First-principles data

Lu3HfPd4 (Cm), +1.6% uniaxial strain along [001], other dimensions held | r2SCAN | minimum optical phonon frequency ω_min at the Γ point (imaginary modes negative) 31.22 cm^-1
tetragonal SrCuGe3 (#107) | r2SCAN | resistivity ρ at 300 K 16.2 μΩ cm
La4SnSe3 (I4/mmm), +1.6% uniaxial strain along [100] | r2SCAN (remark: without LO-TO splitting) | highest Γ-point phonon frequency 173 cm^-1
monoclinic BiAsSe (#12), at 2 GPa | LDA | minimum optical phonon frequency ω_min at the Γ point (imaginary modes negative) -49.72 cm^-1
tetragonal VIrAl2 (#123) | PBEsol | Debye characteristic temperature from elastic data 401.8 K
Sc3InN4 (I4/mmm), at 4.5 GPa | r2SCAN | minimum optical phonon frequency ω_min at the Γ point (imaginary modes negative) 179.1 cm^-1 | mean κ_lat (T = 300 K) 22.07 W/(m·K) | κL (⊥ c, 300 K) 23.22 W/(m·K) | phonon thermal conductivity along the c-axis at 300 K 19.77 W/(m·K) | average κL at 300 K (isotopically pure) 22.10 W/(m·K)
hexagonal ordered LaCuGe0.5Sn0.5 (#187) | r2SCAN | ρλ along the c-axis 192.7 10⁻¹⁶ Ω m²
ZrNi4Ag (F-43m) | HSE06 | calculated energy gap 0.00 eV
rhombohedral BaCaPCl (#160) | AM05 | CBM effective mass 0.51 mₑ
Cu2SnGeTe4 (Fmm2), on the lattice of Na2SnGeTe4 | HSE06 (remark: doubtful) | calculated energy gap 0.39 eV
Mg2Hg3SeTe4 (R3m), on the lattice of Mg2Hg3STe4 | HSE06 | calculated lowest direct band-gap energy E_dir 0.483 eV
rhombohedral Lu2BiSbO6 (#146), +0.5% biaxial strain in the (0001) plane | PBEsol | static dielectric constant κ 15.0
tetragonal Ca4AsTe2Cl (#139) | PET-MAD-S 1.6 (machine-learned potential) | minimum optical phonon frequency ω_min at the Γ point (imaginary modes negative) 23.89 cm^-1
monoclinic ZrWSn2S8 (#12) | r²SCAN+D3(BJ)-ATM+SOC | E_form -0.84 eV atom⁻¹
monoclinic Ga2SbS (#12) | r2SCAN | electronic DOS in a window of about ±0.4 eV centered on the Fermi energy 0.351 states/eV per atom | ω_max(Γ) of the simulation cell 190.2 cm^-1
Zn3MoN4 (Pmn21), -2% biaxial strain in the (001) plane | r²SCAN0 | calculated energy gap 4.21 eV
trigonal ZrVI6 (#162) | HSE06+D3(BJ) (remark: not the ground state) | maximum atom-resolved spin moment 2.585 μB
tetragonal Zr4CoNi (#97) | r2SCAN | electronic DOS in a window of about ±0.4 eV centered on the Fermi energy 1.126 states/eV per atom
In3AlNSb3 (Cm) | PET-OMat-S (machine-learned potential) (remark: without LO-TO splitting) | highest Γ-point phonon frequency 731 cm^-1
tetragonal Zn2Sc2Zr (#139) | PBEsol (remark: doubtful) | resistivity ρ at 300 K 46.6 μΩ cm
TaV2Pd9 (P-3m1) | HSE06 | calculated energy gap 0.00 eV
orthorhombic CaMn2O5 (#59) | PBEsol | maximum atom-resolved spin moment 2.216 μB
monoclinic ordered BeZnSe1.5S0.5 (#8) | r²SCAN+D3(BJ) | static dielectric constant κ 8.4
ζ′-Au5Sn, at 15 GPa | rev-vdW-DF2 | volume per atom 16.9 Å^3/atom [measured: Au5Sn (R32) at ambient pressure: volume = 17.88 Å³/atom (diffraction)]